1. monoclinic In3GaTe2SeS [Cm, #8]: HSE06+D3(BJ) lowest ω_opt(Γ) (< 0 if imaginary) 40.12 cm⁻¹
2. Cd3ZnSe3Te [Cm], at 3 GPa: HSE06 lowest ω_opt(Γ) (< 0 if imaginary) 26.19 cm⁻¹
3. orthorhombic La2PtAuZn4 [Amm2, #38]: PBEsol lowest ω_opt(Γ) (< 0 if imaginary) 63.36 cm⁻¹, EPC constant λ 0.531, electronic mean free path ℓ at 300 K 4.062 nm
4. ScHfP2 [R-3m]: PET-OMAD-S (machine-learned potential) lowest ω_opt(Γ) (< 0 if imaginary) 161.9 cm⁻¹
5. monoclinic VBiO5 [C2/c, #15]: PBEsol lowest ω_opt(Γ) (< 0 if imaginary) 30.73 cm⁻¹
6. hexagonal Ti4ZnInN2 [P-6m2, #187], -3% [1-100] uniaxial strain, lateral dimensions fixed: PET-MAD-S 1.6 (machine-learned potential) lowest ω_opt(Γ) (< 0 if imaginary) 79.97 cm⁻¹
7. cubic TiSe2 [Fd-3m, #227]: HSE06 lowest ω_opt(Γ) (< 0 if imaginary) -63.05 cm⁻¹
8. alpha-SrSiO3, biaxially strained by +2.4% in the (001) plane: PBEsol lowest ω_opt(Γ) (< 0 if imaginary) 80.37 cm⁻¹, average electronic part of the relative permittivity 2.782, long-wavelength index of refraction (isotropic average) 1.668; vs observed: unstrained SrSiO3 (C2/c): refractive index = 1.599 (at 589 nm, least principal value, immersion method)